r2SCAN-L run on TiCo2Ga in Fm-3m, +3% biaxial strain in the (001) plane finished: V/N = 12.5 Å^3/atom; vs experiment: unstrained TiCo2Ga (Fm-3m): volume = 12.47 Å³/atom (diffraction)
HSE06 hybrid DFT run on stannite Cu2CdSnTe4, +1.5% uniaxial strain along [100] finished: V/N = 30.6 Å^3/atom